{"formula": "Cu3Au-type Pt3Sn", "xc": "GGA-PBEsol", "volume per atom [Å³ per atom]": 16, "experiment": "volume 16.00 Å³/atom (diffraction)"}
{"formula": "ZrTa3Sn2", "sg": "Fmm2", "xc": "GGA-PBEsol", "volume per atom [Å³ per atom]": 20}
{"formula": "TmCd3", "sg": "Pm-3m, cubic", "xc": "r²SCAN", "volume per atom [Å³ per atom]": 24, "experiment": "TmCd3 (Cmcm): volume 22.60 Å³/atom (diffraction)"}
{"formula": "CaGeN", "sg": "P4/nmm, tetragonal", "xc": "optB88-vdW", "volume per atom [Å³ per atom]": 16}